Simulation summary

compound & symmetry & system & theory & result & observed \\
\hline
MnI2 & P-3m1 & - & vdW-DF3-opt2 & spin magnetic moment of Mn 4.37 μB & ordered moment 4.6 μB (hexagonal, for Mn, neutron diffraction) \\
Li$_3$N & P6/mmm, #191 & using the r²SCAN-relaxed structure & G0W0@r2SCAN & computed smallest direct band-gap energy E$_g$,dir 2.52 eV & - \\
delta′-LiAl3 & Pm-3m & - & PBE0 & cell length a 4.013 Å & a = 4.01 Å (δ' (L1_2), precipitate in Al-Li alloys) \\
orthorhombic GeS$_2$ & Fdd2, #43 & - & rVV10 & mean atomic volume 25.9 Å3/atom & volume 24.82 Å³/atom (diffraction) \\
BaSO4 & Pnma & - & r2SCAN0 & electronic part of the relative permittivity (ε$_{el}$) 2.59 & - \\
CdI2-type TiTe$_2$ & - & - & r2SCAN & E$_f$ -0.83 eV/atom & formation enthalpy -50.9 kcal/mol \\
VAu$_2$ & Cmcm, #63 & - & SCAN & mean atomic volume 16.3 Å3/atom & volume 15.93 Å³/atom (diffraction) \\
C15 HfCo$_2$ & Fd$\bar{3}$m, #227 & - & MACE-MPA-0 (a learned potential that was trained on PBE), at its own relaxed structure and not DFT's & E$_f$ -0.37 eV/atom & formation enthalpy -118 kJ/mol (by direct synthesis calorimetry) \\
Na3Sn2ClF6 & R-3c & on the r2SCAN structure & G0W0@r2SCAN & computed smallest direct band-gap energy E$_g$,dir 5.98 eV & - \\
CsOH & Cmc2$_1$, #36 & - & rVV10 & E$_f$ -1.43 eV/atom & CsOH (Cmcm): formation enthalpy -416.2 kJ/mol, or -1.438 eV/atom (298.15 K) \\
Mg$_7$Si$_4$O$_{14}$(OH)$_2$ & C2, #5 & - & r2SCAN0 & isotropic modulus of rigidity 102 GPa; E$_{iso}$ 250 GPa; ν (polycrystalline) 0.230 & - \\
Ruddlesden-Popper Sr$_2$TiO$_4$ & I4/mmm, #139 & - & PET-OMATPES (a learned potential that was trained on r2SCAN), at its own relaxed structure and not DFT's & E$_f$ -3.33 eV/atom & formation enthalpy -2287.4 kJ/mol (298 K) \\
Tl$_3$AsSe$_3$ & R3m, #160 & - & PBE0 & computed smallest direct band-gap energy E$_g$,dir 2.01 eV & band gap 1.3 eV \\
monoclinic KClO$_3$ & - & - & HSE06 & cell length a 4.683 Å; lattice parameter b 5.674 Å; cell parameter along the c axis 7.261 Å; lattice angle β 109.85 ° & a = 4.657, b = 5.591, c = 7.099 Å (single crystal, single-crystal X-ray diffraction, on the paper's own axes) \\
3C-SiC & F-43m & - & B3LYP & electronic part of the relative permittivity (ε$_{el}$) 6.19 & electronic permittivity 6.38 (3C, 298 K) \\
calcite-type CoCO$_3$ & - & - & PBE+U & cell length a 4.722 Å; cell parameter along the c axis 15.143 Å & a = 4.66, c = 14.979 Å (calcite structure, powder, 300 K, energy-dispersive XRD) \\